Simulation summary

| Crystal | Space group | Case | Method | Remark | Volume [Å³ per atom] | measured |
|---|---|---|---|---|---|---|
| tantalum niobium titanium carbide Ta3Nb4TiC4 | P3m1 | - | DFT-PBEsol | - | 13.6 | - |
| ruthenium iridium oxide Ru3IrO8 | Cmmm | biaxial ε_∥ = -1%, (010) plane | DFT-r2SCAN | - | 10.4 | - |
| intermetallic Ti2Ga | P63/mmc | - | revPBE | - | 16.5 | volume = 16.15 Å³/atom (diffraction) |
| Li2CaSiO4 | I-42m | at 2.5 GPa | PET-MAD-S 1.6 (machine-learned potential) | - | 9.9 | Li2CaSiO4 (I-42m) at ambient pressure: volume = 10.33 Å³/atom (diffraction) |
| cadmium tin antimonide CdSnSb2 | R3m | biaxial ε_∥ = -1.5%, (0001) plane | DFT-PBEsol | - | 33.8 | - |
| Ba2GeO4 | Pnma | - | DFT-r2SCAN | - | 16.9 | - |
| lutetium sulfide Lu2S3 | R-3c | - | TPSS | doubtful: the result may have an error that comes from the set-up or the analysis | 22.0 | - |
| cobalt platinum silicide CoPt3Si4 | Pm | biaxial ε_∥ = +0.5%, (001) plane | PET-OMat-S (machine-learned potential) | - | 14.5 | - |
| WTiSSe3 | P3m1 | biaxial ε_∥ = +1%, (0001) plane | GFN1-xTB (tight binding) | - | 18.5 | - |
| 2H-WSe2 | - | - | rVV10 | - | 21.4 | volume = 20.15 Å³/atom (diffraction) |
| titanium vanadium oxide TiVO4 | I-4m2 | - | DFT-PBEsol | - | 11.0 | - |
| tantalum tungsten molybdenum phosphide TaWMo2P4 | Cm | biaxial ε_∥ = +1%, (100) plane | DFT-PBE | - | 15.1 | - |